Simulation summary

Compound  Space group  lab value  Functional  Shear elastic modulus [GPa]  Modulus of elasticity [GPa]
PdSbO<sub>4</sub>  Cmmm, No. 65  -  DFT-r2SCAN  61  166
YGa(BO<sub>3</sub>)<sub>2</sub>  R-3, No. 148  -  DFT-r2SCAN  79  205
CaCu5-type LaNi<sub>5</sub>  -  shear modulus 55.5 GPa (single crystal), Young's modulus 162.8 GPa (0 K, resonant ultrasound)  DFT-r2SCAN  62.3  164
Gd<sub>2</sub>CuAuGe<sub>2</sub>  Pmn2<sub>1</sub>, No. 31  -  DFT-r2SCAN  46  117
dolomite-type MgSn(BO<sub>3</sub>)<sub>2</sub>  -  -  r2SCAN+rVV10  93  234
LaIr<sub>3</sub>PbB  P6/mmm, No. 191  -  DFT-r2SCAN  50  137
K<sub>2</sub>Zr(BO<sub>3</sub>)<sub>2</sub>  R-3m, No. 166  -  DFT-r2SCAN  40  104
Sc<sub>5</sub>B<sub>4</sub>N<sub>3</sub>  P-3m1, No. 164  -  DFT-PBE  170  394